Simulation summary

crystal & symmetry & case & theory & result & observed \\
\hline
C₁₈H₁₂N₄ & P-1 & - & r2SCAN+D3(BJ) & lattice constant a 6.347 Å; lattice constant b 7.503 Å; lattice constant c 8.044 Å; density 1.320 g/cm³; mean distance to the nearest neighbour 1.141 Å; shortest distance from C to its first shell of neighbours 1.081 Å & a = 6.389, b = 7.608, c = 8.311 Å (single crystal, 295 K, single-crystal X-ray diffraction, on the paper's own axes) \\
bismuth niobate & Cmc2₁ & -1% uniaxial strain along [100] & DFT-HSE06 & lattice constant a 3.853 Å; lattice constant b 15.21 Å; lattice constant c 5.692 Å; density 7.283 g/cm³; mean distance to the nearest neighbour 1.999 Å; shortest distance from Bi to its first shell of neighbours 2.238 Å & unstrained BiNbO4 (phase not stated): density = 7.297 g/cm³ (from XRD lattice parameters) \\
Y₂OsPt₃Si₄ & P-4m2 & +2.4% biaxial strain in the (001) plane & DFT-r2SCAN & lattice constant a 4.226 Å; lattice constant c 9.705 Å; density 10.21 g/cm³; mean distance to the nearest neighbour 2.571 Å; shortest distance from Si to its first shell of neighbours 2.398 Å; longest distance from Si to its first shell of neighbours 2.459 Å & - \\
C₃H₅AuFN & P2₁/m & - & r2SCAN+D3(BJ) & lattice constant a 4.216 Å; lattice constant b 5.854 Å; lattice constant c 9.222 Å; density 3.964 g/cm³; mean distance to the nearest neighbour 1.254 Å; β of the conventional cell 93.78 ° & - \\